Simulation summary

| formula | symmetry | system | functional | result | measured |
|---|---|---|---|---|---|
| TmPdZn | P-62m | - | DFT (r2SCAN) | electron-phonon resistivity at 300 K along the direction of highest conductivity 37.58 μΩ cm | - |
| C6O2N4F6 | P21/c | (100) surface | r²SCAN+rVV10 | ionization potential (IP) 8.11 eV | - |
| AlAgTe<sub>2</sub> | I-42d, no. 122 | - | HSE06+D3 | computed smallest direct gap 2.31 eV; density ρ 5.54 g/cm^3; formation energy ΔE<sub>cp</sub> relative to the most competing phases -28 meV atom⁻¹ | band gap 2.27 eV (300 K, room-temperature measurement quoted from Tell et al.) |
| Pd<sub>3</sub>K<sub>2</sub>S<sub>4</sub> | Fddd, no. 70 | - | r²SCAN+rVV10 | shear modulus G 12 GPa; elastic modulus (E) 32 GPa | - |